DFT results

Q: What does r2SCAN+U give for UNiBa₂O₆ (Fm3̄m, no. 225)?
A: The volume is 14.6 Å³/atom.

Task: estimate the r2SCAN meta-GGA result for CaRuO4 (P-1).
Answer: volume 12.8 Å³/atom

Task: estimate the r2SCAN+U result for K2BaMnV2O8 (P-3m1).
Answer: volume 14.8 Å³/atom
Experimentally, it has a volume of 15.02 Å³/atom (293 K, diffraction).

Task: estimate the r2SCAN+rVV10 result for WMo2Se2S4 (P3m1).
Answer: volume 19.5 Å³/atom

Task: estimate the r2SCAN meta-GGA result for Nb₃Si (I4̄, no. 82).
Answer: volume 17.0 Å³/atom
In the lab, Nb3Si (Pm-3m) shows a volume of 18.79 Å³/atom (diffraction).

Task: estimate the r2SCAN meta-GGA result for Pd₃K₂S₄ (Fddd, no. 70).
Answer: volume 23.5 Å³/atom

Q: What does r2SCAN+rVV10 give for Sr₅P₈ (C2/m, no. 12)?
A: The volume is 25.6 Å³/atom.

Task: estimate the r2SCAN+U result for monoclinic FeAsO4 (P21/c).
Answer: volume 12.5 Å³/atom
In experiments on it, the volume is 12.36 Å³/atom (diffraction).

Q: What does r2SCAN meta-GGA give for AgLa₃SiSe₇ (P6₃, no. 173)?
A: The volume is 26.2 Å³/atom.
When AgLa3SiSe7 (P63) is measured, the volume is 24.16 Å³/atom (diffraction).

Task: estimate the r2SCAN+U result for inverse weberite MnVF₅·2H₂O.
Answer: volume 10.6 Å³/atom

Q: What does r2SCAN meta-GGA give for SrCaFe2As2F2 (P4mm)?
A: The volume is 17.4 Å³/atom.

Q: What does r2SCAN+rVV10 give for Sb₂OSeS (C2/m, no. 12)?
A: The volume is 22.9 Å³/atom.

Task: estimate the r2SCAN+U result for Rb₂Co(H₂P₂O₇)₂·2H₂O (P1̄, no. 2).
Answer: volume 12.0 Å³/atom

Task: estimate the r2SCAN+rVV10 result for barium bromoiodide (BaIBr) (Pnma, no. 62).
Answer: volume 36.9 Å³/atom

Task: estimate the r2SCAN meta-GGA result for Gd3NbO7 (P-1).
Answer: volume 13.7 Å³/atom

Task: estimate the r2SCAN meta-GGA result for gamma-tin(II) fluoride.
Answer: volume 18.3 Å³/atom
Experiment gives SnF2 (P212121) a volume of 18.11 Å³/atom (diffraction).

Q: What does r2SCAN+rVV10 give for diindium triselenide (In₂Se₃) (I4₁md, no. 109)?
A: The volume is 33.2 Å³/atom.
In the lab, In2Se3 (R-3m) shows a volume of 27.85 Å³/atom (diffraction).

Q: What does r2SCAN+rVV10 give for Ca2AsI (R-3m)?
A: The volume is 30.4 Å³/atom.
Experimentally, it has a volume of 31.10 Å³/atom (diffraction).

Task: estimate the r2SCAN+rVV10 result for VHgO₃ (P1̄, no. 2).
Answer: volume 14.0 Å³/atom

Task: estimate the r2SCAN meta-GGA result for KBOC (K₃B₆O₁₀Cl) (R3m, no. 160).
Answer: volume 13.0 Å³/atom
As measured, it has a volume of 12.91 Å³/atom (293 K, diffraction).

Q: What does r2SCAN meta-GGA give for Pt7Cu (Fm-3m)?
A: The volume is 14.9 Å³/atom.
When it is measured, the volume is 14.77 Å³/atom (diffraction).

Q: What does r2SCAN meta-GGA give for MgAu2(SO4)4 (Fdd2)?
A: The volume is 13.7 Å³/atom.

Task: estimate the r2SCAN+rVV10 result for In4SiS4 (Cc).
Answer: volume 25.4 Å³/atom

Q: What does r2SCAN meta-GGA give for Cd3O2S (Cc)?
A: The volume is 18.8 Å³/atom.